| Compound | Space group | System | measured | Theory | Remark | Result |
|---|---|---|---|---|---|---|
| orthorhombic BaIrIn2 | Cmcm | (110) face, 12.3 Å film | - | r²SCAN | - | electron work function 3.91 eV |
| triclinic In7As2Sb5 | P1 | - | - | HSE06 | - | calculated maximum gap around the Fermi energy 0.245 eV; calculated E_gap (HOMO-LUMO) 0.245 eV |
| monoclinic Li5PbNb2O8 | P2 | far pair | - | r²SCAN | doubtful: the cell, or its vacuum, may be too small for this result | pair association energy (negative favors association) -0.532 eV |
| monoclinic W4Se5Te3 | Cm | P_Se center (site 2 of 5), 10% P | - | SCAN | - | calculated maximum gap around the Fermi energy 0.603 eV; calculated E_gap (HOMO-LUMO) 0.000 eV |
| rhombohedral InSnI3 | R-3 | (0001) face, 7.8 Å film | - | r²SCAN | - | electron affinity (EA) 2.83 eV |
| triclinic In2Ga5P2As5 | P1 | - | - | evGW0@PBEsol | - | calculated maximum gap around the Fermi energy 1.203 eV; calculated E_gap (HOMO-LUMO) 1.203 eV |
| Fr2Zn2Te3 | C2/m | (010) surface, 8.9 Å film | - | r²SCAN | doubtful: the cells may differ in a second way, such as a distortion that only some of them made, so their differences needn't come from the stated change | electron affinity (EA) 2.30 eV |
| Ca2Pd2Ge | C2/c | (010) surface, 11.2 Å film | - | rev-vdW-DF2 | - | electron work function 3.25 eV |
| monoclinic Ti3Pt4Si4 | C2/m | Ga_Si center (next to 6 Pt and 3 Ti), 1 in 12 | - | PET-OMAD-S (machine-learned potential) | - | substitution energy 0.55 eV |
| tetragonal SrSc4Ni5 | P4/mmm | (110) face, 9.0 Å film | - | WC | doubtful: it includes the strain energy of another functional's geometry | surface energy per unit area 1.32 J m-2 |
| orthorhombic Nb5Al | Cmmm | - | - | PET-MAD-S 1.6 (machine-learned potential) | - | bulk modulus 143 GPa |
| rhombohedral Sb4Te3 | R-3m | Cr_Sb center (3-fold site), 1 in 16 | - | HSE06 | - | calculated E_gap (HOMO-LUMO) 0.000 eV; total spin moment per cell 3 μ_B; largest on-site spin moment 3.727 μ_B |
| rhombohedral CaZnPH | R-3m | (11-20) face, 4.0 Å film | - | PBEsol | - | electron affinity (EA) 2.65 eV |
| tetragonal YNpSb2 | P4/mmm | - | - | PET-OMat-S (machine-learned potential) | without LO-TO splitting | maximum zone-center phonon frequency (no LO-TO splitting) 161 1/cm |
| orthorhombic FeCuIr4Al8 | Pmmm | - | - | r²SCAN | - | calculated VBM–CBM gap 0.00 eV |
| trigonal Nb4MoCN4 | P3m1 | neutral v_Mo center, 40-atom cell | - | MS-PBEl | - | N(E) within ~0.4 eV of EF 0.291 states/eV per atom |
| orthorhombic Gd3TaO7 | C222_1 | F_O center (site 3 of 5), 1 in 28 | - | r²SCAN | - | calculated maximum gap around the Fermi energy 3.806 eV; calculated E_gap (HOMO-LUMO) 0.000 eV |
| Ni3O4 | I41/amd | - | - | optPBE-vdW | doubtful: the run may have ended in a false, metastable or unconverged electronic or spin state | N(E) within ~0.4 eV of EF 0.655 states/eV per atom; largest on-site spin moment 0.000 μ_B |
| tetragonal GaAl2AsSb2 | I-4m2 | Sn_Ga center, 1 in 5 | - | r²SCAN | - | substitution energy 1.43 eV |
| monoclinic TiPt2Zn2 | C2/m | (110) face, 9.8 Å film | - | r²SCAN+SOC | - | electron work function 4.92 eV |
| hexagonal YMnC2 | P6_3/mmc | (11-20) face, 6.7 Å film | - | HISS | doubtful: the result may have an error that comes from the set-up or the analysis | largest on-site spin moment 3.288 μ_B |
| cubic MgHfPtZn | F-43m | (110) face, 9.1 Å film | - | HSE06 | - | calculated VBM–CBM gap 0.00 eV |
| tetragonal SrZrO3 | I4/mcm | - | SrZrO3 (Pnma): volume = 13.79 Å³/atom (diffraction) | PBEsol | - | mean atomic volume 13.7 Å3/atom |
| tetragonal HfNiAl5 | P4/mmm | neutral Ni_i center, 28-atom cell | - | vdW-DF2 | - | N(E) within ~0.4 eV of EF 0.376 states/eV per atom |
| BaNiO3 | P63mc | As substituting for Ni, 1 in 6 | - | r²SCAN | doubtful: it includes the strain energy of another functional's geometry | substitution energy -1.29 eV |
| tetragonal TaPt | P4/mmm | - | - | EAM (force field) | doubtful: it relaxed to a cell whose proportions differ from the given one's by over 8%; without LO-TO splitting | maximum zone-center phonon frequency (no LO-TO splitting) 136 1/cm |
| Na3B20 | Cmmm | neutral B vacancy (site 2 of 6), 46-atom cell | - | PBEsol | - | N(E) within ~0.4 eV of EF 0.071 states/eV per atom |
| AlSiCN | P3m1 | (11-20) surface, 6.2 Å film | - | MVS | - | calculated smallest valence-to-conduction band gap at the same k-point 3.145 eV |
| HfZrC | P3m1 | (11-20) surface, 6.5 Å film | - | r²SCAN | - | surface energy per unit area 2.45 J m-2 |
| RhPoBr | - | neutral v_Po center in a sheet, 36-atom cell, from the pure elements | - | r²SCAN | - | defect formation energy 2.95 eV |
| hexagonal Ni3GaTe2 | P6_3/mmc | two-dimensional crystal, 1 layer | - | r²SCAN+rVV10 | - | N(E) within ~0.2 eV of EF 0.573 states/eV per atom |
| cubic HfFePtAl | F-43m | (110) face, 10.9 Å film | - | mBEEF | - | electron work function 4.54 eV |